Sr3Ta6Si4O26 (10-10) surface (P-62m, #189) | r²SCAN | surface energy 1.2 J/m2
sodium niobium oxide NaNbO3 (R3c, #161) | r2SCAN+rVV10 | magnetic moment 0.0 μB/atom
thiospinel CuRh2S4 | r2SCAN+rVV10 | elongation of the equilibrium shape 1 | flatness of the equilibrium shape 1 | mean surface energy of the equilibrium shape 1.147 J/m² | formation energy of a 5 nm particle -0.434 eV per atom | sphericity of the equilibrium shape 0.97
niobium silicide Nb5Si3 (I4/mcm, #140), (213) surface | RPBE | adsorption energy of H by RPBE -1.05 eV
Ag2GeO3 (P212121, #19), gap: HSE06, wavelength: 589, thickness: 500 | an independent-particle absorption spectrum (r2SCAN, shifted to HSE06's gap) | calculated height of the onset of absorption above the band gap 0.04 eV | refractive index at 589 nm 2.27 | birefringence at 589 nm 0.032
YVO3 (Pnma), (001) surface | r²SCAN | surface energy 1.6 J/m2
MgNi2-type ZrFe2 | r²SCAN | magnetic moment 1.2 μB/atom [experimental value: ZrFe2 (Fd-3m): net moment 1.15 μB/atom (at 4.2 K, from the saturation magnetisation, on a single crystal)]
Y4Si3 (I-43d) | r²SCAN | density 4.30 g/cm³ | energy above competing phases 5 meV/atom | cohesive energy 5.19 eV/atom | states at Fermi level 0.07 per eV per atom
Zr-Cd-Al compound Zr2CdAl (P4/mmm, #123) | r²SCAN | shear modulus 39 GPa | Young's modulus 103 GPa
beryllium chromium oxide Be31CrO32 (Cm, #8) | r²SCAN | density 3.00 g/cm³ | energy above competing phases 66 meV/atom | cohesive energy 6.20 eV/atom
La-Cu-In compound La2CuIn3 (P3m1, #156) | r²SCAN | formation energy -0.6 eV/atom
Ruddlesden-Popper K3Zn2F7 | HSE06 | calculated least direct gap 7.82 eV | density 3.57 g/cm³ | energy above competing phases 0 meV/atom
zirconium tantalum nitride ZrTa2N (P4/nmm, #129) | PBEsol | volume 15 Å³/atom
Zr-Cd-In compound Zr2CdIn (Cmmm, #65) | r²SCAN | shear modulus 46 GPa | Young's modulus 120 GPa
Ni8GeSi7 (P-1) | RPBE | adsorption energy of H by RPBE -0.38 eV
niobium carbide Nb3C2 (R-3m, #166) | r²SCAN | bulk modulus 250 GPa
Cs2HfF6 (P-3m1) | r²SCAN | electronic permittivity by r2SCAN 2.23
stannite-type Cu2ZnGeS4 | derived from a search for surface states (r2SCAN+rVV10) | share of the crystal's semilocal gap that the face keeps 100 %
scandium bismuth telluride Sc5Bi4Te (I4/m, #87) | r2SCAN+rVV10 | bulk modulus 67 GPa
aeschynite-type CaNb2O6 (010) surface | r²SCAN | surface energy 0.9 J/m2
strontium niobium oxide Sr5Nb5O17 (Immm, #71) | r²SCAN | formation energy -3.2 eV/atom
CuSn2Sb3 (Cc) | r²SCAN | shear modulus 24 GPa | Young's modulus 62 GPa
eskolaite (Cr2O3), (0001) surface | r2SCAN+U | surface energy 1.9 J/m2
Ta-Mo-Ir compound Ta4Mo3Ir (Pmmm, #47), (112) surface | r²SCAN | surface energy 2.9 J/m2
SbXe8I7F56 (110) surface (I4, #79) | r2SCAN+rVV10 | surface energy 0.2 J/m2
manganese aluminum boride Mn4Al3B2 (Cmmm, #65) | r²SCAN | formation energy -0.3 eV/atom
KGaGeS4 (P21, #4) | HSE06 | calculated band gap 3.7 eV
Mg7Hg8SnSi16As32 (I-4, #82) | HSEsol | density 5.27 g/cm³ | energy above competing phases 27 meV/atom
K2GeTe5 (I4/mcm) | HSE06 | calculated least direct gap 0.63 eV | calculated band gap with spin-orbit coupling 0.59 eV
orthorhombic CaNbO3 | r²SCAN | elongation of the equilibrium shape 1.03 | flatness of the equilibrium shape 1.08 | share of the equilibrium shape on its main form of face 18.7 % | mean surface energy of the equilibrium shape 1.37 J/m² | formation energy of a 5 nm particle -2.929 eV per atom | sphericity of the equilibrium shape 0.96
La6Ir2O (P21/c) | r2SCAN+rVV10 | elongation of the equilibrium shape 1.05 | flatness of the equilibrium shape 1.079 | share of the equilibrium shape on its main form of face 16 % | mean surface energy of the equilibrium shape 1.00 J/m² | formation energy of a 5 nm particle -0.902 eV per atom | sphericity of the equilibrium shape 0.96
BSe (R-3m, #166) | r²SCAN | density-of-states mass of the electrons 1.54 mₑ | density-of-states mass of the holes 1.09 mₑ | electrons' least distance to the next band, among the states near their edge 0.60 eV | electron mass in the lightest direction 0.32 mₑ | electron mass in the heaviest direction 0.56 mₑ | distance from the electrons' edge to the other spin's 0.00 eV